DFT results

BaAl₂TiO₆ (space group R3̄, No. 148), cell parameters taken from BaAl₂HfO₆ by DFT-r2SCAN → computed E_gap 3.54 eV
Pb₃HgTe₄ (space group P1̄, No. 2), C2/m ordering by PET-OMat-S (machine-learned potential) (remark: doubtful: this method may have relaxed the cell to another structure than the given one) → atomic volume 35.3 Å3/atom
cubic potassium hexafluoroaluminate, input cell with Fm-3m symmetry by GW (G0W0 from PBE) → computed E_gap 10.21 eV
Y6TaO12 (space group R-3) by OFR2 (remark: doubtful: it includes the strain energy of another functional's geometry) → formation enthalpy -3.50 eV/atom
ordered HgS₀.₅Se₀.₅ (space group P3m1, No. 156) by r2SCANh → computed E_gap 0.20 eV
Bi2S3 (space group P21/m) by SOGGA → computed direct band gap 1.138 eV; vs measured: Bi2S3 (Pnma): smallest direct gap 1.7 eV (electrodeposited film)
IrPtGe₂Si₂ (space group R3̄m, No. 166) by DFT (LDA) → DOS within ~0.2 eV of EF 0.217 states/eV per atom
C₂H₅N₇O₄ (space group P2₁/c, No. 14) by rVV10 (remark: without LO-TO splitting) → highest optical phonon frequency at Γ 3297 1/cm
Mg₂GeSe₄ (space group Fd3̄m, No. 227) by DFT-PBEsol → bulk modulus 60 GPa
UIr2 (space group Fd-3m) by DFT (LDA) (remark: doubtful; without LO-TO splitting) → highest optical phonon frequency at Γ 261 1/cm
TiFe2Al (space group P4/mmm), -2.25% biaxial strain in the (100) plane, other dimensions held by EAM (force field) → total energy per atom referenced to zero strain 9.498 meV atom⁻¹, average in-plane normal stress (+ tensile, − compressive) -5.467 GPa
In4NPAs2 (space group P3m1), at 2 GPa by DFT-r2SCAN → DOS within ~0.2 eV of EF 0.078 states/eV per atom
CaFeAuSi2 (space group I-4m2) by DFT-r2SCAN (remark: not the ground state) → DOS within ~0.2 eV of EF 0.578 states/eV per atom, near-EF spin polarization -41.12 %, maximum local spin moment 2.594 μ_B
RuSiO₄ (space group Cmmm, No. 65) by BEEF-vdW → formation enthalpy -1.72 eV/atom
LaPtGaO₆ (space group P312, No. 149) by RPA@r2SCAN → formation enthalpy -1.64 eV/atom
C₁₂H₁₀Cl₂ZnN₂O₄ (space group P1̄, No. 2), uniaxial ε_[100] = +3%, ε⊥ = 0 by rVV10 → computed E_gap 2.34 eV
ScTiRu (space group P6̄2m, No. 189) by DFT-r2SCAN → DOS within ~0.2 eV of EF 1.117 states/eV per atom
MnRuRhGa (space group R3m, No. 160) by PBEsol+DMFT → highest long-lived on-site d-electron moment in the paramagnetic (PM) phase 3.355 μ_B, max. instantaneous d moment 3.572 μ_B
Ti₂SnS₃Se₃ (space group P3m1, No. 156), uniaxial ε_[11̄00] = -1.5%, ε⊥ = 0 by DFT-HSE06 → computed E_gap 0.00 eV
CsUZrTe₅ (space group Pmma, No. 51) by DFT-PBEsol → cell length a 6.198 angstrom, b-axis lattice constant 8.290 angstrom, lattice constant c 10.30 angstrom, volumetric mass density 6.904 g cm⁻³, ⟨dNN⟩ 3.078 angstrom, shortest Zr nearest-neighbour distance 2.890 angstrom; vs measured: a = 6.31, b = 8.23, c = 10.54 Å (153 K, diffraction, on the paper's own axes)
Ag₂HgSiS₃Te (space group Cm, No. 8), +2% biaxial strain in (010), no Poisson relaxation by rMS-RPBEl → computed direct band gap 0.596 eV
Ba₂ZnAsBi (space group P2₁/m, No. 11), (010) biaxial strain, ε = -3% by DFT-r2SCAN → computed E_gap 0.41 eV
Pb₂YNbO₆ (space group C2/m, No. 12), (001) biaxial strain, ε = +2.4% by DFT-r2SCAN → computed E_gap 2.48 eV
ordered Ga₀.₅Al₀.₅P (space group P3m1, No. 156) by PET-OMat-S+D3(BJ) (machine-learned potential) → atomic volume 20.2 Å3/atom
Hf₂ZrPbO₈ (space group P4̄2m, No. 111) by DFT-PBEsol → photon energy at which the absorption coefficient reaches 10 μm⁻¹ 2.818 eV, 589 nm reflectivity 19.77 %, real refractive index (589 nm) 2.602, imaginary refractive index (589 nm) 0.000, real refractive index (193 nm) 2.355, imaginary refractive index (193 nm) 0.949
ordered In₀.₅Ga₀.₅As (space group R3̄m, No. 166), (112̄0) biaxial strain, ε = +0.75% by DFT-r2SCAN → atomic volume 21.1 Å3/atom
KTcBr₆ (space group R3̄, No. 148) by DFT-PBEsol (remark: doubtful: a missing or small moment may come from starting with too little spin, or none) → DOS within ~0.2 eV of EF 1.219 states/eV per atom
Mo₄Ir₃Ni₃ (space group P3m1, No. 156) by DFT (LDA) → DOS within ~0.2 eV of EF 1.262 states/eV per atom, near-EF spin polarization -0.89 %, maximum local spin moment 0.081 μ_B
TaCo₂ (space group Fd3̄m, No. 227), spin-unpolarized by WC → DOS within ~0.2 eV of EF 1.547 states/eV per atom, energy relative to the ferromagnetically initialized state 5.71 meV per Co atom
Rb2BaSiSe4 (space group I-42m) by DFT-PBEsol → lowest optical-branch frequency at the BZ center (negative for an imaginary mode) -29.58 1/cm
ScPtAg₂ (space group P4/mmm, No. 123) by RPA@PBEsol (remark: doubtful: it includes the strain energy of another functional's geometry) → formation enthalpy -0.45 eV/atom
Sr₃Hf₂Se₇ (space group I4/mmm, No. 139), cell parameters taken from Ba₃Hf₂Se₇ by DFT-PBEsol → computed E_gap 0.15 eV